First-principles data

## Pb5SnS3Se3 (Cm)
SCAN results
computed smallest direct gap: 0.279 eV

## Cu2CoAl (P-3m1), [0001] axis strained uniaxially by +1.5%
GGA-PBE results
density of states within about 0.4 eV of the Fermi level: 0.685 states/eV per atom
largest spin moment on one atom: 1.723 μB
energy relative to the unstrained cell: 1.814 meV/atom
uniaxial stress, positive in tension: 3.176 GPa

## ZrTiS3Se (P3m1)
PBE+D3(BJ) results
volume: 20.6 Å³/atom

## wurtz-stannite Li2CdSnS4
LDA results
hole mass (harmonic mean over directions): 0.714 m_e

## MoV3O8 (C2/m), -0.75% (001) biaxial strain
HSE results
magnetic moment: 0.42 μB/atom

## Sc4YN5 (Immm)
SevenNet-0 (machine-learned potential) results
remark: without LO-TO splitting
highest zone-center phonon: 633 cm-1

## Co3Se4 (C2/m)
GGA-PBEsol results
density of states at the Fermi level: 0.765 states/eV per atom
spin polarisation near the Fermi level: -16.56 %
largest spin moment on one atom: 0.186 μB

## SnGeTe2 (Cm), [001], [010] shear strain component = +3.6%
HSE results
computed band gap: 0.22 eV

## VZn3 (Pm-3m)
r²SCAN results
volume: 13.6 Å³/atom
experimental value: volume = 14.24 Å³/atom (diffraction)

## GeBi3SbSe7 (P3m1)
rVV10 results
computed smallest direct gap: 0.166 eV

## NbSi3C2Ge2 (Cm)
GGA-PBE results
mean distance from the Nb site to its first shell of neighbours: 2.261 Å

## Na2Mg2CS (P4mm), -1.5% (001) biaxial strain
r²SCAN results
computed band gap: 1.23 eV

## AgTaS3 (R3c)
GGA-PBE results
remark: without LO-TO splitting
highest zone-center phonon: 441 cm-1

## Bi2FeAlO6 (R3)
HSE results
largest spin moment on one atom: 4.192 μB

## TaNbO5 (Pm)
PW91 results
formation energy: -2.77 eV/atom

## BSbO4 (I41/amd)
r²SCAN+D3(BJ) results
static dielectric constant: 11.7

## K4PCl (R-3m)
rev-vdW-DF2 results
remark: doubtful
density of states within about 0.2 eV of the Fermi level: 0.138 states/eV per atom

## TiGeO4 (Pmn21), fixed SnGeO4 cell
MS2 results
computed smallest direct gap: 1.704 eV

## MgSnO2 (P21/m)
HSE06@PBE results
computed smallest direct gap: 3.286 eV

## ZrSnO4 (C2)
r²SCAN results
electron effective mass: 0.75 m_e

## AlTaO4 (I41md)
LDA results
remark: doubtful: it includes the strain energy of another functional's geometry
formation energy: -3.32 eV/atom

## Y2Si2O7 (P21/m), [100] axis strained uniaxially by +1%
PET-OMat-S (machine-learned potential) results
energy relative to the unstrained cell: 0.463 meV/atom
uniaxial stress, positive in tension: 1.148 GPa

## VMn4Al8 (I4/mmm)
GGA-PBE results
lattice constant a: 8.520 Å
lattice constant c: 5.140 Å

## Mg2CuGeO4 (Cm), -0.75% uniaxial strain along [001]
rev-vdW-DF2 results
density of states within about 0.2 eV of the Fermi level: 0.317 states/eV per atom
energy relative to the unstrained cell: 0.245 meV/atom
uniaxial stress, positive in tension: -0.814 GPa

## Pb2SnI6 (P-3m1), +1.5% biaxial strain in the (0001) plane
rVV10 results
lowest optical phonon at the zone centre (negative if imaginary): 16.39 cm⁻¹

## SnSiO4 (I-4)
PBE0 results
computed band gap: 5.82 eV

## GaAlO3 (R3m)
TPSS results
volume: 10.9 Å³/atom

## Mn6IrNiN2 (P4/mmm), at 10 GPa
GGA-PBE results
volume: 10.1 Å³/atom

## InLiO (P4222)
r²SCAN results
formation energy: -1.10 eV/atom

## Mg2CoF6 (P-31c)
PBE+U results
volume: 11.3 Å³/atom

## LaYAl2O6 (I-42m), P = 3 GPa
GGA-PBEsol results
volume: 10.3 Å³/atom

## MoTe2, two-dimensional (2D) nanosheet
r²SCAN results
work function: 4.69 eV